{"compound": "Rb7Au5O2", "space_group": "Immm", "method": "DFT-PBEsol", "remark": "doubtful: this method may have relaxed the cell to another structure than the given one", "lattice constant a [Å]": 5.305, "b-axis lattice constant [Å]": 9.867, "measured": "a = 5.671, b = 9.301, c = 16.594 Å (diffraction, on the paper's own axes)"}
{"compound": "Ho2CF2", "system": "(11-20)-oriented slab, with a thickness of about 7 Å", "method": "DFT-PBEsol", "lattice constant a [Å]": 6.248, "b-axis lattice constant [Å]": 6.379, "mean distance to the closest neighbouring atom [Å]": 2.247, "thickness excluding van der Waals radii [Å]": 5.533}
{"compound": "ZnO2", "space_group": "Pa-3", "system": "Fe substituting for Zn, 12.5% Fe", "method": "DFT-r2SCAN", "lattice constant a [Å]": 4.875, "average distance from the dopant site to its 6 nearest neighbors [Å]": 2.077, "volume change per atom [%]": 0.137}
{"compound": "ZnGeO3 ilmenite", "system": "tungsten incorporated on the zinc sublattice, 1 of 8 replaced", "method": "DFT-r2SCAN", "lattice constant a [Å]": 5.005, "c [Å]": 14.04, "average distance from the dopant site to its 3 nearest neighbors [Å]": 2.102, "volume change per atom [%]": 2.961}
{"compound": "delafossite ScCuO2", "space_group": "R-3m", "system": "lithium incorporated on the copper sublattice, 1 of 7 replaced", "method": "DFT-r2SCAN", "lattice constant a [Å]": 3.212, "c [Å]": 17.04, "average distance from the dopant site to its 2 nearest neighbors [Å]": 1.821, "volume change per atom [%]": -0.173}
{"compound": "Ti9NbZn2", "space_group": "P4/mmm", "system": "Hf substituting for Ti (site 2 of 4), 1 in 18", "method": "DFT-r2SCAN", "lattice constant a [Å]": 4.051, "c [Å]": 12.28, "average distance from the dopant site to its 12 nearest neighbors [Å]": 2.869, "volume change per atom [%]": 1.320}
{"compound": "Rb2Te5", "space_group": "C2/m", "method": "DFT-r2SCAN", "lattice constant a [Å]": 11.71, "b-axis lattice constant [Å]": 9.282, "c [Å]": 5.828, "measured": "a = 12.144, b = 9.124, c = 5.75 Å (experimental cell quoted from ICSD 30734, on the paper's own axes)"}
{"compound": "ordered Sn0.2Ge0.8Te", "space_group": "Cm", "method": "DFT-PBEsol", "lattice constant a [Å]": 7.444, "b-axis lattice constant [Å]": 4.216, "c [Å]": 17.45}